First-principles data

## calcium metavanadate in #12
AM05 results
remark: it relaxed far from the starting structure
volume: 15 Å³ per atom

## EuRu4Sb12 in #204
PBE results
volume: 24 Å³ per atom

## Cs3Nb2AsSe11 in #9
r²SCAN+rVV10 results
volume: 31 Å³ per atom
measured: volume 31.08 Å³/atom (diffraction)

## A15 Cr3Ga in #223
BLYP results
volume: 13 Å³ per atom
measured: volume 12.58 Å³/atom (diffraction)

## Sc5Ge3 in #193
PBEsol results
volume: 20 Å³ per atom

## Ru2VGe in #225
PBE0 results
volume: 13 Å³ per atom

## monazite lanthanum phosphate
BLYP results
volume: 14 Å³ per atom
measured: volume 12.79 Å³/atom (diffraction)

## α-diplatinum silicide
rev-vdW-DF2 results
volume: 16 Å³ per atom
measured: volume 15.49 Å³/atom (diffraction)

## cubic praseodymium dihydride
MS2 results
volume: 14 Å³ per atom
measured: volume 13.80 Å³/atom (diffraction)

## Y3Ga5O12 garnet
PBE0 results
volume: 12 Å³ per atom
measured: volume 11.55 Å³/atom (diffraction)

## nickel tantalate in #136
PBE results
volume: 12 Å³ per atom
measured: volume 11.33 Å³/atom (diffraction)

## α-Bi2O3 in P21/c
HSEsol results
volume: 16 Å³ per atom
measured: volume 16.51 Å³/atom (diffraction)

## rock salt samarium monosulfide in #225, 4f electrons not frozen in the core
BLYP results
volume: 26 Å³ per atom
measured: volume 23.15 Å³/atom (diffraction)

## strontium hydroxide in #62
MS2 results
volume: 12 Å³ per atom

## europium oxysulfate in #15
r2SCAN results
volume: 12 Å³ per atom
measured: volume 12.36 Å³/atom (diffraction)

## herzenbergite (tin monosulfide)
OFR2 results
volume: 24 Å³ per atom
measured: volume 24.31 Å³/atom (diffraction)

## C15 ScIr2
PET-OMATPES (a learned potential that was trained on r²SCAN), at its own relaxed structure and not DFT's results
volume: 17 Å³ per atom
measured: volume 16.53 Å³/atom (diffraction)

## goslarite (ZnSO4·7H2O)
optB88-vdW results
volume: 9 Å³ per atom

## rock salt titanium nitride in #225
AM05 results
volume: 9 Å³ per atom
measured: volume 9.51 Å³/atom (diffraction)

## Cr23C6 in Fm-3m
revPBE results
volume: 10 Å³ per atom
measured: volume 10.41 Å³/atom (diffraction)

## Sr2(VO)3(SeO3)5 in Pnma
PBEsol results
volume: 14 Å³ per atom
measured: volume 14.57 Å³/atom (293 K, diffraction)

## lacunar spinel AlV4S8 in #216
BEEF-vdW results
volume: 18 Å³ per atom

## Cs2MgGe3Se8 in #19
r²SCAN+rVV10 results
volume: 31 Å³ per atom
measured: volume 30.95 Å³/atom (293 K, diffraction)

## Ba2EuSbO6 in Fm-3m
revPBE results
volume: 16 Å³ per atom
measured: volume 15.29 Å³/atom (diffraction)

## AlB2-type erbium disilicide
OFR2 results
volume: 18 Å³ per atom

## KEuPSe4 in P21/m
PBE+D3 results
volume: 28 Å³ per atom
measured: volume 29.30 Å³/atom (173 K, diffraction)

## paraelectric antimony sulfoiodide in #62
rev-vdW-DF2 results
volume: 30 Å³ per atom
measured: volume 29.49 Å³/atom (diffraction)

## Ba3P3O10Cl in Pca21
PBE results
volume: 17 Å³ per atom
measured: volume 16.64 Å³/atom (293 K, diffraction)

## hcp holmium
r²SCAN0 results
volume: 32 Å³ per atom
measured: volume 31.12 Å³/atom (diffraction)

## cubic spinel germanium nitride
HSEsol results
volume: 10 Å³ per atom

## Pb4V2O4(Se2O5)(SeO3)4 in #43
vdW-DF2 results
volume: 17 Å³ per atom
measured: volume 15.07 Å³/atom (296 K, diffraction)

## ferroelectric strontium bismuth niobate
PBEsol results
volume: 14 Å³ per atom
measured: volume 13.53 Å³/atom (diffraction)